Calculated properties

crystal & symmetry & case & method & remark & result & measured \\
\hline
La$_{3}$FeBi & No. 160 & -2% biaxial strain in the (0001) plane & MACE-MPA-0 (machine-learned potential) & - & lowest optical phonon at the zone centre (negative if imaginary) 49.55 cm⁻¹ & - \\
LaTaO$_{4}$ & No. 36 & -1.2% biaxial strain in the (010) plane & GGA-PBEsol & - & lowest optical phonon at the zone centre (negative if imaginary) 66.39 cm⁻¹; mean electronic relative permittivity 5.152; long-wavelength refractive index (mean over directions) 2.270 & unstrained LaTaO4 (monoclinic P21/c): electronic permittivity = 4.63 (ceramic, 300 K, infrared reflectivity fit) \\
TaVNi$_{6}$ & No. 65 & +2% uniaxial strain along [100] & GGA-PBEsol & - & lowest optical phonon at the zone centre (negative if imaginary) 111.3 cm⁻¹ & - \\
Ti$_{2}$Pt & No. 139 & - & HSE03 & - & lowest optical phonon at the zone centre (negative if imaginary) 142.5 cm⁻¹ & - \\
MgCdZnS$_{3}$ & No. 160 & - & r²SCAN & - & lowest optical phonon at the zone centre (negative if imaginary) 45.00 cm⁻¹; mean electronic relative permittivity 4.818; long-wavelength refractive index (mean over directions) 2.195; birefringence (extraordinary less ordinary index) -0.005 & - \\
KRuF$_{6}$ & No. 148 & - & AM05 & doubtful: it relaxed to a cell whose proportions differ from the given one's by over 8% & lowest optical phonon at the zone centre (negative if imaginary) 61.40 cm⁻¹ & - \\
ZrTiVSi$_{6}$ & No. 8 & - & GGA-PBEsol & - & lowest optical phonon at the zone centre (negative if imaginary) 100.5 cm⁻¹ & - \\
CaNi$_{3}$Al$_{2}$ & No. 191 & - & vdW-DF3-opt1 & - & lowest optical phonon at the zone centre (negative if imaginary) -25.37 cm⁻¹ & - \\
Sn3S4Se2 & P3m1 & - & rVV10 & - & lowest optical phonon at the zone centre (negative if imaginary) 22.44 cm⁻¹ & - \\
Hf$_{2}$RuSi$_{2}$ & No. 71 & - & SevenNet-0 (machine-learned potential) & - & lowest optical phonon at the zone centre (negative if imaginary) 78.61 cm⁻¹ & - \\
CsMgBeCl5 & P1 & - & HSE & - & lowest optical phonon at the zone centre (negative if imaginary) 30.85 cm⁻¹ & - \\
Pd2B & P63/mmc & - & HSE & - & lowest optical phonon at the zone centre (negative if imaginary) 41.36 cm⁻¹ & - \\
Pd$_{5}$AuAg$_{2}$ & No. 10 & - & HSE & - & lowest optical phonon at the zone centre (negative if imaginary) 55.08 cm⁻¹ & - \\
tetragonal KRb3Sr4Bi4 & I4mm & (001) biaxial strain, ε = +3.6% & r²SCAN & - & lowest optical phonon at the zone centre (negative if imaginary) 15.99 cm⁻¹ & - \\
In$_{4}$Al$_{4}$PAs$_{7}$ & No. 160 & - & r²SCAN & - & lowest optical phonon at the zone centre (negative if imaginary) 27.69 cm⁻¹ & - \\
TiPtS$_{2}$Se$_{2}$ & No. 164 & at 4.5 GPa & HSE06+D3(BJ) & - & lowest optical phonon at the zone centre (negative if imaginary) 60.70 cm⁻¹ & - \\